First-principles data

Crystal & Symmetry & Case & Theory & Remark & Average volume per atom [Å3/atom] & lab value \\
\hline
orthorhombic intermetallic NbW$_3$ & Immm, No. 71 & at 8 GPa & HISS & - & 15.7 & - \\
tetragonal scandium copper cobalt carbide (ScCuCo$_2$C) & P4/mmm, No. 123 & - & HSE & doubtful: the cells may be in different spin or electronic states, so their differences needn't come from the stated change & 11.3 & - \\
rhombohedral Sn$_2$HfSiO$_6$ & R3, No. 146 & (0001) biaxial strain, ε = -2% & rVV10 & - & 15.4 & - \\
Ti6PtAl & Pm-3 & - & PET-MAD-S 1.6 (machine-learned potential) & - & 16.3 & - \\
tetragonal iron platinum & P4/nmm, No. 129 & - & HSE & doubtful: it relaxed to a cell whose proportions differ from the given one's by over 8% & 14.1 & FePt (P4/mmm): volume = 13.80 Å³/atom (diffraction) \\
Hg3ZnSe2Te2 & Pmm2 & - & AM05 & - & 29.7 & - \\
trigonal thallium tin gallium fluoride (TlSnGaF$_6$) & P3, No. 143 & - & DFT-LDA & - & 14.1 & - \\
tetragonal Zn$_3$SnSeTe$_3$ & P4/mmm, No. 123 & - & PET-OMAD-S (machine-learned potential) & - & 24.0 & - \\
tetragonal intermetallic Mg$_4$Nb$_2$Pd$_3$Au$_3$ & I4/mmm, No. 139 & - & r²SCAN-L & - & 16.7 & - \\
hexagonal intermetallic InCu & P6$_3$/mmc, No. 194 & - & HSE03 & - & 19.3 & - \\
trigonal intermetallic LuZr$_3$Al$_8$ & P3m1, No. 156 & - & r²SCAN+D3(BJ) & - & 17.6 & - \\
orthorhombic lanthanum chromium silicide (LaCrSi$_2$) & Cmcm, No. 63 & - & HSE & not the ground state & 19.7 & - \\